{"formula": "SiO2", "case": "(110) film, approximately 9 Å thick, with Se on the outermost O sites", "xc": "PBEsol", "electron work function [eV]": 3.5}
{"formula": "ordered GaTe0.5Se0.5", "sg": "P3m1", "case": "sheet, 3 ML", "xc": "PBE+D3(BJ)", "calculated direct band gap [eV]": 0.850, "measured": "GaTe0.5Se0.5 (alloy, monoclinic, C2/m): band gap 1.8 eV (nanostructure, photoluminescence)"}
{"formula": "MgZnTe2", "sg": "P3m1", "case": "(11-20) surface, 4.5 Å film", "xc": "r2SCAN+rVV10", "remark": "doubtful: it includes the strain energy of another functional's geometry", "surface formation energy [J m-2]": 0.3}
{"formula": "Co3Pd4", "sg": "C2/m", "xc": "LDA", "calculated bandgap [eV]": 0.0}
{"formula": "MgZn5O6 (magnesium zinc oxide)", "sg": "P3m1", "case": "neutral Va_O (site 2 of 6), 36-atom simulation cell, with respect to the elemental phases", "xc": "MACE-MPA-0+D3(BJ) (machine-learned potential)", "formation enthalpy [eV]": 4.3}
{"formula": "Mn3Sn intermetallic", "sg": "P63/mmc", "case": "(0001) face, film 4.3 angstroms in thickness", "xc": "CHGNet 0.3.0 (machine-learned potential)", "surface formation energy [J m-2]": 1.2}
{"formula": "ilmenite-type MgGeO3", "sg": "R-3", "case": "neutral H_i, 40-atom host supercell", "xc": "PBEsol", "maximum change in position of a host atom [Å]": 0.429}
{"formula": "ordered MoS1.5Se0.5", "sg": "Imm2", "xc": "r2SCAN+D3(BJ)", "calculated largest Eg near the Fermi energy [eV]": 0.841, "calculated E_gap (HOMO-LUMO) [eV]": 0.841, "measured": "MoS1.5Se0.5 (alloy, P63/mmc): optical gap 1.79 eV (1 layer, photoluminescence)"}
{"formula": "ordered Na5InSe1.5S2.5", "sg": "P1", "xc": "vdW-DF-cx", "electron effective mass [m0]": 0.27}
{"formula": "ordered AlTe0.5Se0.5", "sg": "R3m", "case": "sheet, 1 ML", "xc": "HSE03", "remark": "doubtful", "CBM depth below vacuum [eV]": 3.5}
{"formula": "1T-TaSe2", "case": "sheet, 1 ML", "xc": "optB88-vdW", "remark": "doubtful: it includes the strain energy of another functional's geometry", "formation enthalpy [eV atom⁻¹]": -0.7}
{"formula": "Hf3AlN (hafnium aluminum nitride)", "sg": "Cmcm", "case": "(110) face, film 9.5 angstroms in thickness", "xc": "PBEsol", "DOS near EF (about ±0.2 eV) [states/eV per atom]": 0.845}